Computed values

We ran DFT (PBEsol) on a two-dimensional crystal of MoSeTe (uniaxially strained in-plane by -0.75%, normal to a shortest lattice vector) and found that its mean electron mass is 0.63 m_e. When NaInO [P4/mmm] is calculated with DFT (PBEsol), the energy of formation is -0.96 eV/atom. When LaAs [P63/mmc] (initialized in the NiAs-type phase) is calculated with LAK, the energy relative to the rocksalt structure is 188.3 meV/atom. We ran DFT (PBE) on hexagonal close-packed Ru (pressure: 4 GPa) and found that its bulk modulus is 337 GPa. When Ru (P63/mmc) at ambient pressure is measured, the bulk modulus is 320.8 GPa (298 K, isothermal). When Bi4PO4I [C2/m] is calculated with DFT (PBEsol), the volume is 19.3 Å³/atom. We ran DFT (PBE) on ScLaMgO4 [I4mm] and found that its mean electron mass is 0.65 m_e. We ran vdW-DF2 on ordered MoS1.25Se0.75 [Cm] ((100) in-plane biaxial strain of -3.6%) and found that its theoretical band gap is 1.05 eV. When a two-dimensional crystal of ordered TiS0.5Se1.5 is calculated with DFT (PBE), the hole mass (harmonic mean over directions) is 0.399 m_e. When Li2NiIn [F-43m] (on the lattice of Li2PdIn) is calculated with DFT (PBE), the theoretical band gap is 0.00 eV. We ran PET-OMat-S (machine-learned potential) on ordered In0.5Ga0.5N [P-4m2] and found that its energy of formation is -0.19 eV/atom. We ran DFT (PBEsol) on In3GaP3Sb [Pm] and found that its lowest optical phonon at the zone centre (negative if imaginary) is 30.42 cm⁻¹. We ran DFT (PBEsol) on WTaCSi [R3m] and found that its density of states within about 0.2 eV of the Fermi level is 0.682 states/eV per atom and its mean Fermi velocity is 4.448 10⁵ m/s. We ran r2SCAN meta-GGA on RhLi [P-6m2] and found that its density of states within about 0.2 eV of the Fermi level is 0.829 states/eV per atom. We ran MACE-MPA-0 (machine-learned potential) on TaTiSr2O6 [P4/mmm] (+1.5% strain applied along the [100] axis) and found that its volume is 13.0 Å³/atom. We ran DFT (PBEsol) on diamond cubic Si and found that its theoretical smallest direct gap is 2.514 eV. Experimentally, it has a smallest direct gap of 3.4 eV (300 K). We ran r²SCAN+D4 on Bi2O2Se [I4/mmm] and found that its theoretical band gap is 0.87 eV. When Zr3NbO8 [P-4m2] (pressure: 3 GPa) is calculated with revPBE (remark: doubtful), the density of states within about 0.4 eV of the Fermi level is 0.255 states/eV per atom. We ran DFT (PBEsol) on FeRb3F6 [I4/mmm] and found that its theoretical band gap is 0.90 eV. When Hf2CaSrO6 [P4/mmm] is calculated with HSE06@PBE, the theoretical smallest direct gap is 5.895 eV. When InGa5SbAs5 [P3m1] (-1% biaxial strain in the (0001) plane) is calculated with DFT (PBEsol), the volume is 24.2 Å³/atom. We ran DFT (PBEsol) on SrMnTiSe4 [Imma] (-1.5% biaxial strain in the (001) plane) and found that its density of states within about 0.4 eV of the Fermi level is 0.264 states/eV per atom, its spin polarisation near the Fermi level is 46.40 %, its largest spin moment on one atom is 4.058 μB, its energy relative to the unstrained cell is 2.694 meV/atom and its mean in-plane stress, positive in tension is -1.143 GPa. When Mn2K2RbF7 [I4/mmm] ((001) in-plane biaxial strain of +1%) is calculated with MACE-MPA-0 (machine-learned potential) (remark: not the ground state), the energy relative to the unstrained cell is 0.894 meV/atom and the mean in-plane stress, positive in tension is 0.823 GPa. When ordered Ga0.5Al1.5O3 [R-3] (ordered, space group R-3, 12% unlike pairs) is calculated with revTPSS (remark: doubtful: it includes the strain energy of another functional's geometry), the energy relative to the R3 order is 2.036 meV/atom. When schuetteite (Hg3SO6) [P3121] ((0001) in-plane biaxial strain of +2.4%) is calculated with rev-vdW-DF2, the volume is 15.2 Å³/atom. In the lab, unstrained Hg3SO6 (P31) shows a volume of 14.37 Å³/atom (diffraction).